At the PBEsol+DMFT level, InRuBa2O6 (space group Fm-3m, cubic) (remark: not the ground state) shows a largest persistent d-electron local moment in the paramagnet of 2.389 Bohr magnetons and a maximum equal-time d-shell moment of 2.701 Bohr magnetons.
According to r2SCAN, open-framework elemental silicon (Si24) (space group Cmcm, orthorhombic) (-1% biaxial strain parallel to (010)) has a frequency of the lowest Γ-point optical mode (negative values denote imaginary frequencies) of 55.85 cm-1.
According to EAM (force field), Pt8W (space group I4/mmm, tetragonal) has an atomic volume of 15.3 Å^3/atom.
According to HSE06, AlInGaZr (space group Pmmm, orthorhombic) has a frequency of the lowest Γ-point optical mode (negative values denote imaginary frequencies) of 108.6 cm-1.
At the r2SCAN level, MnCs2Cl4Br2 (space group I4/mmm, tetragonal) shows an effective mass of electrons of 0.92 m₀.
According to PBEsol, AgY2In (space group P4/mmm, tetragonal) has a formation energy from the elements of -0.46 eV per atom.
At the PET-MAD-S 1.6 (machine-learned potential) level, CsCl-type ruthenium monoaluminide (+1% biaxial strain parallel to (110)) shows an atomic volume of 13.4 Å^3/atom. In experiments on unstrained RuAl (Pm-3m), the volume is 13.39 Å³/atom (diffraction).
According to PBEsol, Zn4HgTe5 (space group R3m, rhombohedral) has an effective mass of electrons of 0.05 m₀.
According to r2SCAN, In4PTe3 (space group Pm-3m, cubic) has a D_calc of 6.502 g/cc, a mean distance to the closest neighbouring atom of 3.032 Å, a lattice parameter a of 6.064 Å, an average distance from Te to its 6 nearest neighbors of 3.032 Å and an average distance from P to its 6 nearest neighbors of 3.032 Å.
According to PBEsol+D3, InAgGeS4 (space group I-4, tetragonal) has a formation energy from the elements of -0.50 eV per atom.
According to PBEsol, alpha-iron disilicide (-1.6% biaxial strain parallel to (001)) has an electronic density of states near the Fermi level (within about 0.2 eV) of 0.377 states/eV per atom, a Fermi-surface average of vF of 2.709 10⁵ m/s, a strain energy per atom of 8.221 meV atom⁻¹ and an average of the two in-plane principal stresses (tension taken as positive) of -6.913 GPa.
At the MACE-MPA-0 (machine-learned potential) level, NiPtCoMn (space group Pmmm, orthorhombic) (-0.75% biaxial strain parallel to (001)) shows a strain energy per atom of 1.274 meV atom⁻¹ and an average of the two in-plane principal stresses (tension taken as positive) of -2.154 GPa.
According to PET-OMat-S (machine-learned potential), SnPd2La (space group R-3m, rhombohedral) has a frequency of the lowest Γ-point optical mode (negative values denote imaginary frequencies) of 48.80 cm-1.
According to optB88-vdW, TaPb2O4 (space group I4/mmm, tetragonal) (2 GPa) has a calculated energy gap of 0.00 eV.
According to r2SCAN, Zn2Ag4CaSr5 (space group C2/m, monoclinic) has a frequency of the lowest Γ-point optical mode (negative values denote imaginary frequencies) of 33.42 cm-1.
According to r2SCAN, Zr2Se (space group P4/nmm, tetragonal) has a c-axis resistivity–mean free path product of 69.69 10⁻¹⁶ Ω m².
According to PBEsol, Cd2Zn5S4Se3 (space group R3m) has a formation energy from the elements of -0.68 eV per atom.
According to PBE0, Sr2AsBr (space group R-3m, rhombohedral) (+1.2% biaxial strain parallel to (0001)) has a calculated energy gap of 2.72 eV.
According to r2SCAN, CaBaSe2O6 (space group R-3, rhombohedral) has a frequency of the lowest Γ-point optical mode (negative values denote imaginary frequencies) of 69.57 cm-1.
According to PET-OMat-S (machine-learned potential), Pb2MgS2Se (space group Immm, orthorhombic) has a frequency of the lowest Γ-point optical mode (negative values denote imaginary frequencies) of 35.48 cm-1.
At the HSE06 level, Zn2RhBa (space group R3m, rhombohedral) shows an electronic density of states near the Fermi level (within about 0.2 eV) of 0.442 states/eV per atom and a Fermi-surface average of vF of 4.489 10⁵ m/s.
According to OFR2, PbSc2Sb (space group R-3m, rhombohedral) has an electronic density of states near the Fermi level (within about 0.2 eV) of 0.440 states/eV per atom and a Fermi-surface average of vF of 5.184 10⁵ m/s.
At the PBEsol level, ZrSi2-type hafnium digermanide (-1.5% biaxial strain parallel to (001)) shows a frequency of the lowest Γ-point optical mode (negative values denote imaginary frequencies) of 75.94 cm-1.
According to r2SCAN+D3(BJ)-ATM, Ga5AlN6 (space group Cmmm) has an effective mass of electrons of 0.25 m₀.